FePt2Ag in P4/mmm by EAM (force field) → bulk elastic modulus 177 GPa
cubic Laves phase ZrMo2 by r2SCAN meta-GGA → bulk elastic modulus 197 GPa; vs expt.: bulk modulus 200.4 GPa (longitudinal and transverse sound velocities)
Sc4AgNi2Cd in R-3m by r2SCAN meta-GGA → bulk elastic modulus 97 GPa
OsAl2B2 in P4/mbm by HSE06 hybrid DFT → bulk elastic modulus 246 GPa
TaZnAl2 in I4/mmm by HSE12s → bulk elastic modulus 139 GPa
rock-salt NbC in Fm-3m by r2SCAN meta-GGA → bulk elastic modulus 311 GPa; vs expt.: bulk modulus 300 GPa (ultrasonic)
MgNi2O3 in C2/c by rigid-ion Morse (force field) (remark: not the ground state) → bulk elastic modulus 185 GPa
orthorhombic CrI2 by r2SCAN+D3(BJ) → bulk elastic modulus 17 GPa